DFT results

crystal	symmetry	system	lab value	functional	remark	result
YCuOSe	No. 129	pressure: 5 GPa	-	AM05	-	volume 15.1 Å³/atom
AgGaSSe	No. 24	-	AgGaSSe (alloy, I-42d): band gap 2.33 eV (nanostructure, UV-vis absorption edge extrapolation)	PBEsol	-	theoretical band gap 0.62 eV
VNi₂ intermetallic	No. 139	-	-	r2SCAN	-	density 8.256 g/cm³; mean distance to the nearest neighbour 2.449 Å; mean distance from V to its 10 nearest neighbours 2.472 Å
Al₆PAs₅	No. 21	under biaxial strain of -0.75% in the (001) plane	-	r2SCAN	-	lowest optical phonon at the zone centre (negative if imaginary) 99.86 cm⁻¹; mean lattice thermal conductivity at 300 K 56.70 W/(m K); mean lattice thermal conductivity at 300 K with a single isotope of each element 56.70 W/(m K)
V₂Cu₅Pd intermetallic	No. 21	-	-	optB86b-vdW	not the ground state	density of states within about 0.4 eV of the Fermi level 0.959 states/eV per atom; spin polarisation near the Fermi level 40.54 %; largest spin moment on one atom 1.405 μB
B2CSe	I-42d	-	-	M05	-	theoretical smallest direct gap 2.384 eV
Ta₂W₃Mo₂ intermetallic	No. 166	-	-	HISS	-	volume 16.1 Å³/atom
titanium gallium antimonide Ti₆GaSb	No. 200	-	-	PBEsol	-	theoretical band gap 0.00 eV
sodium lead mercury chloride Na₂PbHgCl₆	No. 146	-	-	r2SCAN	-	static dielectric constant 12.4
As	No. 164	-	As (R-3m): volume 21.52 Å³/atom (299 K, diffraction)	HSE06+D3(BJ)	-	volume 22.5 Å³/atom
Sc₂AuIn intermetallic	No. 123	-	-	r2SCAN	doubtful	mean Fermi velocity 3.827 10⁵ m/s
SrMgSn₃ intermetallic	No. 119	-	-	HSE06	-	formation energy -0.31 eV/atom